DFT results

compound, symmetry, observed, method, cell volume per atom [Å³/atom]
AlSiCN, P3m1, -, hybrid DFT (HSE06), 10
Ba3Sr3Au4Zn4As8, "C2/m, #12", -, PET-MAD-S 1.6+D3(BJ) (machine-learned potential), 25
RbLi2AcBi2, "C2/m, #12", -, DFT-PBEsol, 33
chalcopyrite ZnGeAs2, I-42d, volume = 22.40 Å³/atom (diffraction), DFT (r2SCAN), 22
CrMoB2, "Amm2, #38", -, DFT-PBEsol, 9
Zr4TiIn5, "P4/mmm, #123", -, PET-OMAD-S (machine-learned potential), 21
AlN, Fm-3m, AlN (P63mc): volume = 10.43 Å³/atom (diffraction), DFT (r2SCAN), 8
Mg6SiGe3, Amm2, -, DFT-PBEsol, 20
InSeO3F, "P21/m, #11", -, DFT (r2SCAN), 15
Li2CdGeS4, Pmn21, "volume = 21.10 Å³/atom (296 K, diffraction)", DFT-PBEsol, 21
Ba2MgN6Ge6O6, R-3, -, MACE-MPA-0 (machine-learned potential), 16
V4Cr5, C2/m, -, DFT (r2SCAN), 12
Re2Pd5Cu, I4/mmm, -, SevenNet-l3i5 (machine-learned potential), 15
Sr2ScO3Cl, P4/nmm, -, DFT-PBEsol, 16
Y4Zr4Bi3Sb, Amm2, -, DFT-PBEsol, 25
BaNiZnGe2, "F222, #22", -, DFT-PBEsol, 20